First-principles data

Formula	Space group	Theory	Remark	Formation energy [eV/atom]	measured
lanthanum ferrite	Pm-3m	PBE+rVV10L	doubtful: it includes the strain energy of another functional's geometry	-2.46	LaFeO3 (Pnma): formation enthalpy = -1374 kJ/mol (298 K)